First-principles data

Sr$_{2}$MnO$_{4}$, thin (001)-oriented layer, ~12 Å thick; DFT (PBE) (remark: not the ground state); lattice parameter along the a axis: 3.836 angstrom; average distance from each atom to its closest neighbor: 2.112 angstrom; thickness d from the bottommost to the topmost atom: 10.19 angstrom
face-centered cubic platinum (111) surface, 6.9 Å slab; PW91 (remark: doubtful: it includes the strain energy of another functional's geometry); surface energy γ: 1.5 J/m2 [lab value: Pt (Fm-3m): mean surface energy = 2.28 J/m² (polycrystal)]
Fe$_{3}$Al (triiron aluminide) (Fm-3m), Mn-for-Fe substitution (next to 8 Fe), 1/24 substitution; DFT (PBE); lattice parameter along the a axis: 5.737 angstrom; average distance from the dopant site to its 8 nearest neighbors: 2.482 angstrom; per-atom volume change ΔV/V$_{0}$: -0.079 %
TiNbC$_{2}$ (10-10) surface (R-3m), 5.4 Å slab; PET-OMAD-S (machine-learned potential); surface energy γ: 3.9 J/m2
Na$_{2}$CoSnO$_{4}$ (C2/m); DFT (PBE); separation of the closest pair of atoms: 2.092 angstrom
rutile VO2 (P42/mnm), (100) surface, 6.9 Å film; DFT-LDA (remark: doubtful); density of states within about 0.2 eV of the Fermi energy: 0.869 states/eV per atom
alpha-quartz beryllium fluoride (0001) surface (P3$_{1}$21), 8.8 Å slab; DFT (PBE); electron affinity: 2.8 eV
stishovite (silica) (P4$_{2}$/mnm), (110) slab, 11.9 Å slab; DFT-LDA (remark: doubtful: it includes the strain energy of another functional's geometry); surface energy γ: 1.6 J/m2 [lab value: SiO2 (amorphous): mean surface energy = 0.27 J/m² (surface enthalpy)]
ε-bismuth oxide; DFT (PBEsol); lattice parameter along the a axis: 4.921 angstrom; lattice parameter b: 12.65 angstrom; c: 5.615 angstrom; density: 8.856 g/cm³; average distance from each atom to its closest neighbor: 2.138 angstrom; separation of the closest pair of atoms: 2.119 angstrom [lab value: a = 4.955, b = 12.73, c = 5.585 Å (293 K, diffraction, on the paper's own axes); Bi2O3 (bismite, P21/c): density = 9200 kg/m³, or 9.2 g/cm³ (298 K)]
Ti$_{2}$CN (11-20) surface (R-3m), 9.0 Å slab; WC; WF: 3.4 eV
Li$_{2}$NbBiO$_{6}$ (R-3); DFT (PBE); electron effective mass m*: 0.75 m_0
FeCoMn$_{2}$ (110) surface (F-43m), 4.0 Å slab; DFT (PBE) (remark: doubtful); density of states within about 0.2 eV of the Fermi energy: 0.746 states/eV per atom; spin polarization near the Fermi level: -11.12 %